[LDA] tetragonal SbCrO₃ (space group P4mm): density of states within about 0.4 eV of the Fermi level = 0.142 states/eV per atom, largest spin moment on one atom = 2.727 μB
[r2SCAN] rhombohedral LiHSbNbO₆ (space group R3): volume = 10 Å³/atom
[r2SCAN+D4] Cu2O (space group Pn-3m): calculated band gap = 0.8 eV; vs experiment: band gap = 2.17 eV (300 K, direct)
[vdW-DF-C09] SrAuAs (space group P63/mmc) (remark: without LO-TO splitting): highest zone-center phonon frequency = 173 cm-1
[GFN1-xTB (tight binding)] monoclinic ordered GaAs₀.₇₅P₀.₂₅ (space group Cm), (001) plane strained biaxially by -3%: energy relative to the unstrained cell = 14.94 meV/atom, mean in-plane stress, positive in tension = -3.561 GPa
[revTPSS] Ge3Si5C5Sn3 (space group P3m1): density of states within about 0.4 eV of the Fermi level = 0.165 states/eV per atom
[SevenNet-l3i5 (machine-learned potential)] tetragonal Ag₂ZnPbS₄ (space group I4̄2m): volume = 24 Å³/atom
[PBEsol] monoclinic TaSiC₂ (space group Pm): calculated band gap = 0.0 eV
[PBEsol] tetragonal BaSrHfSnO₆ (space group P4₂/mmc) (remark: without LO-TO splitting): highest zone-center phonon frequency = 815 cm-1
[r2SCAN] hexagonal SrHfSi₃O₉ (space group P6̄c2): mean electron effective mass = 0.52 m_e
[r2SCAN] MnTiO₃-II, (0001) plane strained biaxially by +1.5%: volume = 11 Å³/atom; vs experiment: unstrained MnTiO3 (R-3): volume = 10.89 Å³/atom (diffraction)
[PBE] orthorhombic ZnSnPAs (space group I2₁2₁2₁), (001) plane strained biaxially by -2%: lattice constant a = 5.684 Å, lattice constant b = 5.713 Å, lattice constant c = 11.92 Å, density = 4.978 g/cm³, mean distance to the nearest neighbour = 2.449 Å, shortest distance from Zn to its first shell of neighbours = 2.382 Å
[HSE06@PBE] baddeleyite-type TaNO, ε_[100] = -0.75%, uniaxial: calculated band gap = 3.3 eV; vs experiment: unstrained TaNO (P21/c): optical gap = 2.4 eV (at an unstated temperature, by diffuse reflectance)
[r2SCAN] Ta3VN4O4 (space group Cm) (remark: doubtful): hole mass (harmonic mean over directions) = 1.391 m_e
[SevenNet-0 (machine-learned potential)] HfZrN2 (space group P4/mmm): bulk modulus = 270 GPa
[PBE] ordered SnS₀.₅Se₀.₅, 2D form, uniaxial ΔL/L0 = +3.2% along the in-plane direction orthogonal to a shortest lattice vector: transverse strain in the plane = -1.191 %
[r2SCAN] monoclinic HgZn₅S₄Se₂ (space group Cm), (001) plane strained biaxially by +0.5%: lattice constant a = 20.62 Å, lattice constant b = 3.924 Å, lattice constant c = 6.436 Å, density = 5.190 g/cm³, mean distance to the nearest neighbour = 2.379 Å, shortest distance from Hg to its first shell of neighbours = 2.525 Å
[PBEsol] Ti3Co2Al2 (space group C2/m): lattice constant a = 10.38 Å, lattice constant b = 2.894 Å, lattice constant c = 6.586 Å, density = 5.447 g/cm³, mean distance to the nearest neighbour = 2.506 Å, β of the conventional cell = 103.6 °
[MACE-MPA-0 (machine-learned potential)] Li2CdSnPb2 (space group R3m): volume = 25 Å³/atom
[PBE+D3(BJ)] monoclinic AgH₄SbO₄ (space group P2/m), same cell size and shape as AgH₄AsO₄: hole mass (harmonic mean over directions) = 1.387 m_e
[Tersoff (force field)] rhombohedral Si₃C (space group R3m), ε_[11̄00] = -1.5%, uniaxial: energy relative to the unstrained cell = 1.568 meV/atom, uniaxial stress, positive in tension = -2.326 GPa
[PBE] monoclinic ordered Hf₀.₅Ti₀.₅Se₂ (space group P2₁/m): mean electron effective mass = 0.39 m_e
[PBEsol] rhombohedral Ag₂HfMoO₆ (space group R3̄): density = 8.144 g/cm³, mean distance to the nearest neighbour = 2.018 Å, lattice constant a = 5.463 Å, lattice constant c = 13.87 Å, mean distance from the Ag site to its first shell of neighbours = 2.474 Å
[PET-OMat-S+D3(BJ) (machine-learned potential)] BiSbSe2Te (space group R3m): volume = 29 Å³/atom
[PBEsol] tetragonal Mg₂ZnO₃ (space group I4/mmm), (001) plane strained biaxially by +0.8%: strain normal to the (001) plane = -0.614 %
[rVV10] trigonal AlB₂As₃ (space group P3m1): volume = 18 Å³/atom
[PET-MAD-S 1.6 (machine-learned potential)] InGaAlSb3 (space group P3m1) (remark: without LO-TO splitting): highest zone-center phonon frequency = 313 cm-1
[PBE] orthorhombic ordered FeSn₀.₂₅Ge₁.₇₅ (space group Amm2), (100) plane strained biaxially by -2%: density of states within about 0.4 eV of the Fermi level = 0.592 states/eV per atom, spin polarisation near the Fermi level = -33.30 %, largest spin moment on one atom = 1.129 μB
[PBE+D3(BJ)] monoclinic InSe, (001) plane strained biaxially by +1.2%: hole mass (harmonic mean over directions) = 0.217 m_e, energy relative to the unstrained cell = 1.557 meV/atom, mean in-plane stress, positive in tension = 0.802 GPa; vs experiment: unstrained InSe (hexagonal): hole mass = 0.5 m_e (in the basal plane)
[PET-OMat-S (machine-learned potential)] HfSn3S8 (space group R-3m): formation energy = -0.6 eV/atom
[HSE06] La2YTaO7 (space group Cmmm): calculated band gap = 4.7 eV
[PBEsol] hexagonal NaAuHg (space group P6̄m2): density of states within about 0.2 eV of the Fermi level = 0.295 states/eV per atom, mean Fermi velocity = 9.651 10⁵ m/s